DFT results

Ca3AlN [Pm-3m] (lattice fixed to that of Ca3GaN) was studied in SevenNet-l3i5 (machine-learned potential) (remark: without LO-TO splitting), where its highest-frequency Γ mode without LO–TO splitting equals 358 1/cm.
Within rev-vdW-DF2, TiPtS2Se2 [Cm] is found to have an a of 12.67 Å, a lattice parameter b of 3.542 Å, a cell parameter along the c axis of 5.878 Å, a mass per unit volume of 6.377 g/cm3, an average nearest-neighbor distance of 2.416 Å and a β (conventional cell) of 113.4 deg.
YAg2Zn2 [I4/mmm] (biaxially strained by -1.2% in the (110) plane) was studied in DFT-PBEsol (remark: without LO-TO splitting), where its highest-frequency Γ mode without LO–TO splitting equals 251 1/cm.
Experiment gives InGaZnO4 (R-3m) at ambient pressure a band gap of 3.27 eV (powder, optical gap). InGaZnO4 (indium gallium zinc oxide) [R3m] (under 16 GPa pressure) was studied in DFT-HSE06, where its calculated smallest valence-to-conduction band gap at the same k-point equals 3.333 eV.
V4CN3 [Pmm2] (lattice fixed to that of Ta4CN3) was studied in DFT-PBEsol, where its DOS within ~0.2 eV of E_F equals 0.786 states/eV per atom.
Within DFT-HSE06, Au2In3Sb [R3m] is found to have a calculated VBM–CBM gap of 0.00 eV.
As measured, AlN (F-43m) has a highest zone-centre phonon of 646 cm⁻¹ (film, infrared spectroscopic ellipsometry). Within DFT-r2SCAN, AlN [F-43m] (remark: without LO-TO splitting) is found to have a highest-frequency Γ mode without LO–TO splitting of 664 1/cm.
Li4BaP2 [R-3m] was studied in r2SCANh, where its calculated smallest valence-to-conduction band gap at the same k-point equals 2.254 eV.